Calculated properties

According to rSCAN, TaTiCo6 in I4mm has a N(E) within ~0.2 eV of E_F of 0.601 states/eV per atom, a spin polarisation in the vicinity of the Fermi level of -59.05 % and a highest spin magnetic moment among all atomic sites of 1.641 μ_B.
At the r2SCAN+rVV10 level, SrMgS2O8 in R-3, No. 148 shows a CBM effective mass of 0.48 m₀.
According to HSE06, Ag2ZnSiS4 in Pc has a calculated E_gap of 2.97 eV. In the lab, it shows a band gap of 3.28 eV (monoclinic, direct).
At the r²SCAN level, L10 CoPt (-2.25% biaxial strain parallel to (001)) shows a N(E) within ~0.2 eV of E_F of 0.682 states/eV per atom, an avg. Fermi velocity v_F of 4.968 10⁵ m/s, a spin polarisation in the vicinity of the Fermi level of -52.94 %, a highest spin magnetic moment among all atomic sites of 2.130 μ_B and an average of the two in-plane principal stresses (tension taken as positive) of -10.31 GPa. Experiment gives CoPt (P4/mmm) an ordered moment of 1.7 μB (for Co, on a powder).